Computed values

| compound | space group | case | functional | remark | result | experimental value |
|---|---|---|---|---|---|---|
| Ca₄NH₅ | R3̄m | - | r2SCAN+rVV10 | - | crystallographic density Dx 2.28 g cm⁻³; E_compound − E_competing phases 53 meV/atom; E_coh 3.29 eV/atom | - |
| PdSn4 | Ccce | - | r2SCAN meta-GGA | - | Fermi-level density of states normalized to its average on the fuller side 0.732; electronic density of states (DOS) averaged over the fuller side 0.43 per eV per atom | - |
| BaCu₂O₂ | I4₁/amd | - | r2SCANh | - | theoretical band gap 2.34 eV | - |
| L21 Ru₂TiGe | - | (311)-oriented surface | r2SCAN meta-GGA | - | surface energy 2.85 J/m^2 | - |
| monoclinic YO(OH) | - | (001)-oriented surface | r2SCAN+rVV10 | - | surface energy 0.59 J/m^2 | - |
| V₈MoTc₂ | C2/m | (511̄)-oriented surface | r2SCAN meta-GGA | - | surface energy 2.93 J/m^2 | - |
| Na2MgCl4 | Pbam | - | r2SCAN meta-GGA | - | bulk elastic modulus 30 GPa | - |
| Ba₃Mn₂O₈ | R3̄m | - | HSE06 hybrid DFT | - | theoretical band gap 3.70 eV | - |
| IrSbTe | P2₁3 | (201)-oriented surface | r2SCAN meta-GGA | - | surface energy 1.30 J/m^2 | - |
| Zr₂Al₃C₄ | P6₃/mmc | (0001)-oriented surface | r2SCAN meta-GGA | - | surface energy 1.71 J/m^2 | - |
| SmNiO3 | Pnma | - | r2SCAN+DMFT at 600 K, paramagnetic | 4f moments left out; 4f levels left out | maximum instantaneous local moment along a single axis (DMFT) 1.35 Bohr magnetons; largest persistent on-site moment along one axis in the paramagnetic DMFT solution 0.60 Bohr magnetons; PM-phase electronic gap within DMFT 0.0 eV | - |
| MnPt₄Cu₃ | I4/mmm | - | r2SCAN meta-GGA | - | V/N 13.8 Å3/atom | - |
| Ti₈O₁₃ | R3̄ | - | r2SCAN meta-GGA | - | V/N 11.5 Å3/atom | - |
| Al₂O₃ | Cc | - | r2SCAN meta-GGA | - | bulk elastic modulus 85 GPa | Al2O3 (R-3c): bulk modulus 254 GPa |
| MgGa₂SnN₄ | I4̄2m | - | HSE06 hybrid DFT | - | theoretical smallest direct gap 2.40 eV; bandgap calculated with spin–orbit coupling (SOC) 2.39 eV | - |
| Bi2SeS2 | Pnma | - | HSE06 hybrid DFT | - | theoretical smallest direct gap 1.83 eV; bandgap calculated with spin–orbit coupling (SOC) 1.14 eV | - |
| VCo | Pm-3m | (221) surface | r2SCAN meta-GGA | - | work function Φ 4.05 eV | - |
| RuVTe3 | P21/m | - | r2SCAN+rVV10 | the magnetic order is undecided | largest site-resolved magnetic moment 0.30 Bohr magnetons; saturation magnetization 0.00 T; magnitude of the spin polarisation P at the Fermi energy 0.00 %; magnetic energy difference ΔE = E_other − EFM (lowest-energy other order) -0.9 meV per magnetic atom | - |
| MgSb2O6 | Pbcn | - | HSE06 hybrid DFT | - | V/N 11.3 Å3/atom | MgSb2O6 (P42/mnm): volume 10.97 Å³/atom (diffraction) |
| TaMn2B4 | Immm | - | r2SCAN meta-GGA | - | magnetization M 0.67 Bohr magnetons per atom | - |
| Zr₃S | Cmcm | - | r2SCAN meta-GGA | - | heat of formation -0.91 eV/atom | - |
| ScAlCO | R3̄m | (011̄2)-oriented surface | r2SCAN meta-GGA | - | surface energy 1.60 J/m^2 | - |
| WAl4 | Cm | compare: mixture | PBEsol against the same mixture relaxed again | - | ΔE vs. competing-phase mixture (PBEsol) 18 meV/atom | - |
| BaGe2 | Pnma | - | HSEsol | - | theoretical band gap 0.87 eV | band gap 1.0 eV (orthorhombic) |
| Zn₂SnS₄ | I4̄2m | - | r2SCAN meta-GGA | - | heat of formation -0.73 eV/atom | - |
| NbMo | Pm3̄m | - | r2SCAN meta-GGA | - | V/N 16.7 Å3/atom | - |
| RbCu₄S₃ | P4/mmm | - | r2SCAN meta-GGA | - | V/N 17.9 Å3/atom | - |
| RbLa(SeO₃)₂ | C2/c | - | r2SCAN+rVV10 | - | V/N 17.2 Å3/atom | - |
| Zr₂Ru₅Si₃ | Cmc2₁ | (081)-oriented surface | r2SCAN meta-GGA | - | surface energy 2.42 J/m^2 | - |
| CuGaGeS4 | I-4 | - | HSE06 hybrid DFT | - | theoretical band gap 2.83 eV | - |
| SiNF | Pmn2₁ | - | the RPA on the volume (on r2SCAN's orbitals) | - | volume in the random-phase approximation 11.81 Å3/atom | - |
| scheelite-type ScVO4 | I41/a | - | the RPA on formation and cohesion (on r2SCAN's orbitals) | - | formation energy in the random phase approximation -3.00 eV/atom | - |